Computed values

formula  space group  system  functional  result  experimental value
hexagonal MnNi₅  P-62m, #189  (0001)-plane biaxial strain: -2.25%  HSE06  calculated band gap 0.00 eV  -
tetragonal ordered LaP₀.₂Sb₀.₈  I4/mmm, #139  (001)-plane biaxial strain: +1.2%  PBEsol  calculated band gap 0.00 eV  -
orthorhombic CuLu₂N₃  Immm, #71  -  SevenNet-0 (machine-learned potential)  volume 11.9 Å³/atom  -
alpha-cristobalite SiO2  P41212  +2.25% shear strain between [001] and [100]  PBEsol  electron effective mass 0.55 m_e  SiO2 (amorphous): electron mass 0.5 m_e (film, tunnelling effective mass, thermally grown thin oxide, Fowler-Nordheim tunnelling)
orthorhombic lanthanum titanium trioxide  -  -  r2SCAN  lattice constant a 5.612 Å; lattice constant b 7.892 Å; lattice constant c 5.561 Å; density 6.332 g/cm³; mean distance to the nearest neighbour 2.102 Å; shortest distance from O to its first shell of neighbours 2.006 Å  a = 5.633, b = 5.617, c = 7.915 Å (orthorhombic perovskite, 300 K, Pbnm setting, x-ray diffraction, on the paper's own axes)
triclinic Cl₅LiSn₂  P1, #1  (001)-plane biaxial strain: +2%  HSE12  calculated smallest direct gap 3.624 eV  -
monoclinic Al₂Ga₂NP₃  Cm, #8  -  WC  calculated band gap 0.32 eV  -
orthorhombic Ba₂NbO₆Sc  Amm2, #38  (010)-plane biaxial strain: -1.5%  PET-OMat-S (machine-learned potential)  volume 14.4 Å³/atom  -